Computed values

With r2SCAN meta-GGA, we obtain for YPd3Au4 in I4/mmm a lattice constant a of 4.150 Å, a lattice constant c of 16.22 Å, a density of 14.22 g/cm³, a mean distance to the nearest neighbour of 2.834 Å and a shortest distance between two atoms of 2.800 Å.
Calculations on Ti4IrAg in P4/mmm with DFT-LDA yield a density of states within about 0.4 eV of the Fermi level of 0.633 states/eV per atom.
With vdW-DF-cx, we obtain for a (001) film of TiCo (about 8 Å thick) a work function of 3.91 eV.
Calculations on Ba2PbCaSe3S in P1 with r2SCAN meta-GGA yield an electron effective mass of 0.48 electron masses.
With N12, we obtain for the (001) face of PdGa in P2_13 (14.6 Å film) (remark: doubtful: it includes the strain energy of another functional's geometry) a surface energy of 1.25 J/m².
With r2SCAN meta-GGA, we obtain for the (100) face of Pb2AuI7 in P-1 (17.3 Å film) a mean distance to the nearest neighbour of 2.876 Å, a distance between the film's outermost nuclei of 16.44 Å and a shortest distance between two atoms of 2.649 Å.
Calculations on substitutional Zr on the W site (ZrW) (site 2 of 2) in W2Mo7Pt3 in Pm (1 in 4) with r2SCAN meta-GGA yield a substitution energy of -0.59 eV.
With PET-OMat-S (machine-learned potential), we obtain for a neutral Zr-on-Nb antisite in Zr4TiNbN6 in P3m1 (48-atom cell, from the pure elements) a formation energy of -1.77 eV.
With r2SCAN+SOC, we obtain for Ti substituting for Ta (site 1 of 2) in Ta4AlB10 in P6/mmm (6.25% Ti) a density of states within about 0.4 eV of the Fermi level of 0.239 states/eV per atom.
Calculations on AuCuSn2 in P-3m1 with HSE06 hybrid DFT yield a density of states within about 0.4 eV of the Fermi level of 0.276 states/eV per atom.
With PBEsol+D3(BJ), we obtain for a neutral As-site vacancy (VAs) (site 5 of 8) in ordered Ga0.375Al0.625As in Pm (64-atom cell, from the pure elements) (remark: doubtful: it includes the strain energy of another functional's geometry) a formation energy of 3.95 eV.
Calculations on a neutral S-site vacancy (VS) (site 4 of 4) in CdZnSSe in Pm (32-atom cell) with DFT (PBEsol) yield a calculated widest gap near the Fermi level of 0.890 eV and a calculated gap between filled and empty levels of 0.890 eV. Experiment gives Cd0.5Zn0.5S0.5Se0.5 (wurtzite, P63mc) a band gap of 2.43 eV (film, 300 K, optical transmission).